PBEsol predicts that TcN (Fm-3m) has a density of states within about 0.2 eV of the Fermi level of 1.045 states/eV per atom and a mean Fermi velocity of 4.131 10⁵ m/s.
PBE gives NbCrSi (P-62m) an energy of formation of -0.51 eV per atom.
PET-OMat-S (machine-learned potential) gives 3C-Ag ([001] axis strained uniaxially by +1%) an energy relative to the unstrained cell of 0.194 meV/atom and a uniaxial stress, positive in tension of 0.367 GPa.
PBE gives GaIn3O6 (Cm) (biaxial ε∥ = +0.8%, (001) plane) a longest distance from In to its first shell of neighbours of 2.486 Å and a strain normal to the (001) plane of -0.307 %.
HSE06 predicts that Pb4S3Se (I4/mmm) has a theoretical band gap of 0.65 eV.
rSCAN gives fcc Pt (at a pressure of 5 GPa) a density of states within about 0.2 eV of the Fermi level of 1.724 states/eV per atom and a mean Fermi velocity of 4.295 10⁵ m/s.
PBEsol predicts that ThGa2 (P6/mmm) (biaxial ε∥ = -1.5%, (0001) plane) has a volume of 21.2 Å³ per atom. Experimentally, unstrained ThGa2 (P6/mmm) has a volume of 22.17 Å³/atom (diffraction).
PBE gives Mn2ZrTiO6 (R3) a density of 4.900 g/cm³, a mean distance to the nearest neighbour of 2.000 Å, a lattice constant a of 5.299 Å, a lattice constant c of 14.42 Å and a mean distance from the Zr site to its 6 nearest neighbours of 2.116 Å.
r²SCAN gives Ta4AlC3 MAX phase (biaxial ε∥ = -1.2%, (0001) plane) a strain normal to the (0001) plane of 0.938 %.
PET-OMAD-S (machine-learned potential) predicts that rhombohedral Sb (R-3m) has a volume of 29.8 Å³ per atom. As measured, it has a volume of 30.21 Å³/atom (299 K, diffraction).
r²SCAN gives HgZnS2 (Cm) ([010] axis strained uniaxially by -3%) a hole mass (harmonic mean over directions) of 0.316 m_e, an energy relative to the unstrained cell of 4.063 meV/atom and a uniaxial stress, positive in tension of -1.915 GPa.
rigid-ion Morse (force field) predicts that ZrTiO4 (I41/amd) (biaxial ε∥ = +1.5%, (100) plane) has a volume of 12.5 Å³ per atom.
RPBE predicts that HfNbTi2Si4 (Pmmm) has a density of states within about 0.2 eV of the Fermi level of 0.565 states/eV per atom.
MACE-MPA-0 (machine-learned potential) gives Zr4CdAlC2 (P-6m2) a volume of 17.9 Å³ per atom.
MACE-MPA-0 (machine-learned potential) predicts that HfNbNi6 (P-6m2) has a lowest optical phonon at the zone centre (negative if imaginary) of 98.41 cm⁻¹.
PBE predicts that Cd2HgTe3 (C222) (+2% biaxial strain in the (001) plane) has a volume of 36.9 Å³ per atom.